When Ba3GeO5 [I4/mcm] is calculated with SevenNet-0 (machine-learned potential), the atomic volume is 18.1 Å^3/atom. We ran LAK on SiO2 [#20] (+1% axial strain in the [001] direction) and found that its atomic volume is 14.8 Å^3/atom. When unstrained SiO2 (C2221) is measured, the volume is 15.08 Å³/atom (diffraction). When SiGe3O8 [Immm] (-1% biaxial strain in the (001) plane) is calculated with PBEsol+D3 (remark: doubtful), the harmonic mean of the directional hole effective masses is 1.277 m_0. We ran DFT-PBE on LaGa2 [P6/mmm] and found that its ΔEf is -0.70 eV per atom. Experimentally, it has a formation enthalpy of -208 kJ/mol (give or take 0.025, by direct synthesis calorimetry). When Sb2WO6 [#41] is calculated with DFT-PBEsol, the harmonic mean of the directional hole effective masses is 1.882 m_0. We ran DFT-PBEsol on α-MnTe [#194] (-3% (0001) biaxial strain, out-of-plane dimension fixed) and found that its Fermi-surface average of vF is 3.414 10⁵ m/s and its maximum local spin moment is 3.867 μB. Experiment gives unstrained MnTe (P63/mmc) an ordered moment of 4.35 μB (single crystal, for Mn, single-crystal neutron diffraction at 90 K). We ran DFT-r2SCAN on Ag5FeSi2O8 [C2] and found that its maximum local spin moment is 4.040 μB. We ran EAM (force field) on Ag3CuAl8 [#21] (biaxial ε∥ = +1.6%, (001) plane) and found that its ΔE vs. the undeformed cell is 1.395 meV/atom and its mean in-plane stress (negative in compression) is 0.760 GPa.